Within DFT (r2SCAN), InP is found to have a mean atomic volume of 25.7 Å3/atom. As measured, it has a volume of 25.03 Å³/atom (diffraction).
Within PET-OMAD-S (machine-learned potential), In2N4ScY [P4mm] (-3% uniaxial strain along [001]) is found to have a mean atomic volume of 12.6 Å3/atom.
Sb3GaN4 [P3m1] was studied in DFT (PBEsol) (remark: without LO-TO splitting), where its ω_max(Γ) equals 685 cm-1.
Within WC, Ba3La [P4/mmm] is found to have a lowest q = 0 optical phonon frequency ν_opt (minus sign if imaginary) of 54.51 cm-1.
ZrTiTa2Mo6 [Amm2] was studied in PET-OMat-S (machine-learned potential), where its mean atomic volume equals 16.8 Å3/atom.
Within B3LYP, Al2AsBP2 [P3m1] (-0.5% biaxial strain in the (0001) plane) is found to have a computed energy gap of 2.47 eV.
Within DFT (PBEsol), MoNiSi2 [P4/nmm] is found to have a bulk modulus K of 209 GPa.
PtAg3 [Pm-3m] was studied in DFT-LDA, where its lowest q = 0 optical phonon frequency ν_opt (minus sign if imaginary) equals 121.9 cm-1.
Within DFT (r2SCAN), BaHfO8P2 [P-3m1] (-0.75% biaxial strain in the (0001) plane) is found to have a lattice parameter a of 5.224 Å, a lattice parameter c of 7.562 Å, a mass density of 4.700 g/cm^3, a nearest-neighbor distance averaged over all atoms of 1.687 Å, a d_min(P–first shell) of 1.505 Å and a longest P bond length in the first coordination shell of 1.539 Å.
Within DFT (r2SCAN), AlCdSbSe [R3m] (-2.4% biaxial strain in the (0001) plane) is found to have a mean atomic volume of 28.1 Å3/atom.
Within PET-OMat-S (machine-learned potential), GeNaSb [P6_3mc] is found to have a C44 of 9.53 GPa, a Poisson's ratio (Hill) of 0.269, a polycrystalline longitudinal sound velocity of 3.369 km/s, a vt (polycrystal) of 1.895 km/s and a θD^el of 205.3 K.
Within hybrid DFT (HSE06), A15 GaV3 [Pm-3n] is found to have a lowest q = 0 optical phonon frequency ν_opt (minus sign if imaginary) of -152.4 cm-1.
Within DFT (PBEsol), As2S5SeSn3 [P1] (+0.5% biaxial strain in the (010) plane) is found to have a lattice parameter a of 6.574 Å, a cell length b of 6.771 Å, a lattice parameter c of 7.066 Å, a mass density of 4.496 g/cm^3, a nearest-neighbor distance averaged over all atoms of 2.457 Å and a d_min(As–first shell) of 2.275 Å.
Within HSE12s, VNbN2 [Pmm2] (on the lattice of TaNbN2) is found to have a computed energy gap of 0.00 eV.
Hf4ZrS5Se5 [P3m1] was studied in DFT (r2SCAN), where its hole effective mass mh* harmonically averaged over directions equals 0.285 m₀.
Within DFT (r2SCAN), Hf2NbSi [P4/mmm] (on the lattice of Hf2NbGa) is found to have an electronic density of states near the Fermi level (within about 0.2 eV) of 0.743 states/eV per atom, a mean Fermi speed of 3.557 10⁵ m/s, a ħω_p (directional average) of 4.090 eV, a ħω_p,ab of 4.406 eV, a bare c-axis plasma frequency ωp,c of 3.371 eV and an orientationally averaged ρλ figure of merit of 11.94 10⁻¹⁶ Ω m².
CuAl2-type BFe2 (at 16 GPa) was studied in r²SCAN+SOC, where its magnetic moment equals 1.48 μ_B/atom. In experiments on BFe2 (I4/mcm) at ambient pressure, the saturation moment per atom is 1.27 μB (0 K, absolute saturation).
Within HISS, CuCo5 [P-62m] is found to have an electronic density of states near the Fermi level (within about 0.2 eV) of 0.331 states/eV per atom, a spin polarisation near the Fermi level of -31.53 % and a largest single-site spin moment (m_max) of 2.055 μB.
TiMnTe4 [P-3m1] (at 0.5 GPa) was studied in r²SCAN+rVV10, where its electronic density of states near the Fermi level (within about 0.2 eV) equals 0.494 states/eV per atom, its spin polarisation near the Fermi level equals 52.42 % and its largest single-site spin moment (m_max) equals 3.602 μB.
CuLaO2 [Pmma] was studied in DFT (r2SCAN) (remark: without LO-TO splitting), where its ω_max(Γ) equals 631 cm-1. Measurements on CuLaO2 (3-layer polytype, R-3m) find a highest zone-centre phonon of 652 cm⁻¹ (powder, Raman).
Within DFT (r2SCAN), Heusler MnCo2Si [Fm-3m] (-0.5% biaxial strain in the (001) plane) is found to have an electronic density of states near the Fermi level (within about 0.2 eV) of 0.278 states/eV per atom, a mean Fermi speed of 5.663 10⁵ m/s, a spin polarisation near the Fermi level of 99.21 %, a largest single-site spin moment (m_max) of 3.142 μB, an E(ε) − E(0) of 0.553 meV atom⁻¹ and an average in-plane stress (tensile positive) of -1.686 GPa. In experiments on unstrained MnCo2Si (L21, Fm-3m), the ordered moment is 3.6 μB (for Mn).
SrZn2InGa [I4mm] was studied in hybrid DFT (HSE06), where its electronic density of states near the Fermi level (within about 0.2 eV) equals 0.317 states/eV per atom.
Within hybrid DFT (HSE06), As2Cd2KRb [P-3m1] (on the lattice of RbKCd2P2) is found to have a computed Eg^dir of 0.749 eV.
TiIrAl5 [P4/mmm] was studied in HISS, where its Voigt–Reuss–Hill shear modulus equals 76.39 GPa, its polycrystalline Young's modulus (Hill) equals 192.6 GPa, its C11 equals 255.2 GPa, its C12 equals 64.18 GPa, its C13 equals 78.76 GPa and its C33 equals 254.2 GPa.